Calculated properties

Formula & Space group & Case & Method & Remark & Result & lab value \\
\hline
triclinic NaSbTe$_{2}$ & P1, #1 & P1 ordering, 58% unlike pairs & Hartree-Fock & - & calculated band gap E$_{g}$ 5.51 eV & NaSbTe2 (alloy, Fm-3m): band gap 0.47 eV \\
orthorhombic carbon diselenide & Pnma, #62 & - & PET-OMat-S+D3(BJ) (machine-learned potential) & - & enthalpy of formation 0.73 eV/atom & - \\
Cr5Ir & P4/mmm & - & GGA-PBEsol & - & cell volume per atom 11.7 A^3/atom & - \\
orthorhombic CaYCu$_{2}$Ga & Imm2, #44 & - & MACE-MPA-0 (machine-learned potential) & - & enthalpy of formation -0.32 eV/atom & - \\
hexagonal titanium(II) selenide & P$\bar{6}$m2, #187 & - & LDA & - & cell volume per atom 16.1 A^3/atom & TiSe (P63/mmc): volume 17.06 Å³/atom (diffraction) \\
Pb2ZrTaO6 & Fm-3m & - & GGA-PBEsol & - & softest optical mode frequency at q = 0 (negative if unstable) -79.42 cm-1 & - \\
GaAl2Bi3 & P3m1 & - & PET-OMat-S (machine-learned potential) & - & softest optical mode frequency at q = 0 (negative if unstable) 21.05 cm-1 & - \\
trigonal Hg$_{6}$Se$_{5}$Te & P$\bar{3}$m1, #164 & - & r²SCAN & doubtful & DOS within ~0.4 eV of E$_{F}$ 0.390 states/eV per atom & - \\
tetragonal Ti$_{4}$Mo$_{3}$ & I4/mmm, #139 & - & GGA-PBEsol & - & cell volume per atom 15.8 A^3/atom & - \\
monoclinic Ti$_{2}$NbMoSe$_{8}$ & Cm, #8 & - & rVV10 & - & shortest Ti–X distance (X in the first shell) 2.583 Å; longest Ti–X distance (X = first-shell neighbor) 2.640 Å & - \\
cubic Sc$_{2}$RuIr & Fm$\bar{3}$m, #225 & - & r²SCAN & - & cell length a 6.398 Å; theoretical density 9.717 g/cm^3; average nearest-neighbour interatomic distance 2.771 Å & - \\
Zn3Hg2STe4 & R3m & - & HSE & - & calculated minimum vertical band gap 0.632 eV & - \\
tetragonal Ag$_{5}$Mn$_{2}$Sb & I4/mmm, #139 & same cell size and shape as Pd$_{5}$Mn$_{2}$Sb & r²SCAN & - & DOS within ~0.2 eV of E$_{F}$ 0.407 states/eV per atom; maximum local spin moment 4.145 μ_B & - \\
orthorhombic Ag$_{2}$SiSe$_{3}$ & Cmc2$_{1}$, #36 & - & GGA-PBEsol & without LO-TO splitting & top zone-centre optical mode 438 cm-1 & - \\
orthorhombic MgZn$_{3}$O$_{4}$ & Pmc2$_{1}$, #26 & under +3% shear between [010] and [001] & r2SCAN+D4 & - & calculated band gap E$_{g}$ 1.79 eV & Mg0.25Zn0.75O (alloy, wurtzite, P63mc): band gap 3.8 eV (film, 300 K, optical absorption) \\
trigonal Ni$_{2}$Cu$_{7}$ & P$\bar{3}$1m, #162 & - & BLYP & doubtful: it includes the strain energy of another functional's geometry & enthalpy of formation 0.06 eV/atom & - \\
LaMn2SiN & Cmcm & +0.75% uniaxial strain along [100] & r²SCAN & - & net magnetic moment μ 0.00 μB per atom & - \\
triclinic YBrClI & P$\bar{1}$, #2 & uniaxial [010] strain of +1% & r2SCAN+D3(BJ) & - & conduction-band effective mass 1.26 m₀ & - \\
monoclinic C$_{4}$H$_{5}$F$_{2}$NO$_{2}$ & P2$_{1}$/c, #14 & under 1.5 GPa & r2SCAN+D3(BJ) & doubtful & directional harmonic mean hole mass ⟨1/m$_{h}$*⟩⁻¹ 7.305 m₀ & - \\
Zr3Pt2Si4 & C2/m & - & PET-OMat-S (machine-learned potential) & - & cell volume per atom 16.9 A^3/atom & - \\
tetragonal Ta$_{3}$NbRu$_{4}$ & I4/mmm, #139 & uniaxial [110] strain of +1.6% & r²SCAN & - & calculated band gap E$_{g}$ 0.00 eV & - \\
1T-niobium(IV) selenide & - & - & LAK & - & DOS within ~0.2 eV of E$_{F}$ 0.593 states/eV per atom; ⟨v$_{F}$⟩ 4.577 10⁵ m/s & - \\
tetragonal Cs$_{3}$RbSe$_{2}$ & I$\bar{4}$2d, #122 & - & GGA-PBEsol & - & calculated band gap E$_{g}$ 1.81 eV & - \\
Ce2Ru2Al2C & C2/m & -1% uniaxial strain along [100] & GGA-PBEsol & - & cell length a 10.66 Å; lattice parameter b 4.261 Å; cell parameter along the c axis 7.064 Å; theoretical density 7.165 g/cm^3; average nearest-neighbour interatomic distance 2.275 Å; shortest Al–X distance (X in the first shell) 2.459 Å & - \\
tetragonal ZrIr$_{6}$Al & P4/mmm, #123 & uniaxial [001] strain of +1% & HSE & - & DOS within ~0.2 eV of E$_{F}$ 0.567 states/eV per atom; energy difference ΔE with respect to the unstrained lattice 1.018 meV atom⁻¹; uniaxial tensile stress (negative in compression) 2.474 GPa & - \\
Nb$_{7}$Co$_{6}$ mu phase & - & uniaxial [11$\bar{2}$0] strain of +1% & r²SCAN & - & cell volume per atom 14.1 A^3/atom & - \\
orthorhombic Pd$_{3}$Au$_{3}$In$_{2}$ & Pmmm, #47 & -1.5% strain along [001], no Poisson relaxation & r²SCAN & - & energy difference ΔE with respect to the unstrained lattice 2.277 meV atom⁻¹; uniaxial tensile stress (negative in compression) -2.791 GPa & - \\
tetragonal Fe$_{5}$Si$_{7}$ & I4mm, #107 & -1% (001) biaxial strain & r²SCAN & - & calculated band gap E$_{g}$ 0.00 eV & - \\
trigonal Nb$_{4}$MoSi$_{3}$C$_{8}$ & P3m1, #156 & +1.6% (0001) biaxial strain & GGA-PBEsol & - & cell volume per atom 12.7 A^3/atom & - \\
tetragonal Sr$_{5}$Ag & P4/mmm, #123 & - & HISS & - & DOS within ~0.2 eV of E$_{F}$ 0.964 states/eV per atom & - \\
trigonal Ir$_{7}$RhNi$_{2}$ & P3m1, #156 & uniaxial [0001] strain of -3% & r²SCAN & - & avg. transverse strain ε$_{T}$ 0.952 % & - \\
tetragonal InGa$_{2}$AlP$_{4}$ & I$\bar{4}$, #82 & - & HSE & - & calculated minimum vertical band gap 2.384 eV & - \\